{"compound": "L12 Ag₃In", "system": "P = 7.5 GPa", "method": "PET-OMAD-S (machine-learned potential)", "remark": "without LO-TO splitting", "top optical phonon [cm⁻¹]": 187}
{"compound": "tetragonal InGaB₂N₄", "space_group": "No. 82", "method": "DFT (PBEsol)", "lowest optical phonon at the zone centre (negative if imaginary) [cm⁻¹]": 207.2, "mean lattice thermal conductivity at 300 K [W/(m K)]": 36.33, "lattice thermal conductivity across the c axis at 300 K [W/(m K)]": 38.87, "mean lattice thermal conductivity at 300 K with a single isotope of each element [W/(m K)]": 37.17, "mean electronic relative permittivity": 6.228, "long-wavelength refractive index (mean over directions)": 2.496}
{"compound": "rock salt ScN", "space_group": "No. 225", "method": "DFT (PBEsol)", "volume [Å³ per atom]": 11.2, "experiment": "volume 10.94 Å³/atom (diffraction)"}
{"compound": "cubic diamond (C)", "system": "P = 15 GPa", "method": "non-SCC DFTB (tight binding)", "volume [Å³ per atom]": 5.5, "experiment": "C (Fd-3m) at ambient pressure: volume 5.67 Å³/atom (313 K, diffraction)"}